tetragonal As3 Ge1 Hf2 [P-4m2] by r2SCAN meta-GGA => V/N 19 Å³/atom
trigonal C2 Y3 [P-3m1] by vdW-DF3-opt2 => V/N 20 Å³/atom
L12 Mn3Ge by r2SCAN meta-GGA => V/N 14 Å³/atom
triclinic Ba12 Co1 O28 Ru3 [P1] by r2SCAN meta-GGA => V/N 16 Å³/atom
PbTiO3 [R-3] by r²SCAN+U+rVV10 => V/N 15 Å³/atom; vs experimental value: PbTiO3 (P4mm): volume = 12.67 Å³/atom (158 K, diffraction)
monoclinic Hf4 N1 Sc1 [C2/c] by r2SCAN meta-GGA => V/N 19 Å³/atom
Hf3GaN [Cmcm] by r2SCAN meta-GGA => V/N 16 Å³/atom
defect chalcopyrite CdGa2Se4 by r²SCAN+rVV10 => V/N 26 Å³/atom; vs experimental value: volume = 25.28 Å³/atom (diffraction)
La6GaSi2 [P-62m] by r²SCAN+rVV10 => V/N 29 Å³/atom
CaAg2Ge2 [I4/mmm] by r2SCAN meta-GGA => V/N 20 Å³/atom; vs experimental value: volume = 20.49 Å³/atom (diffraction)
tetragonal B36 Ba4 N1 Sr2 [P4mm], ISPIN = 1 by r2SCAN meta-GGA => V/N 11 Å³/atom
monoclinic C3 Ho2 Mo2 [C2/m] by r2SCAN meta-GGA => V/N 15 Å³/atom; vs experimental value: volume = 14.50 Å³/atom (diffraction)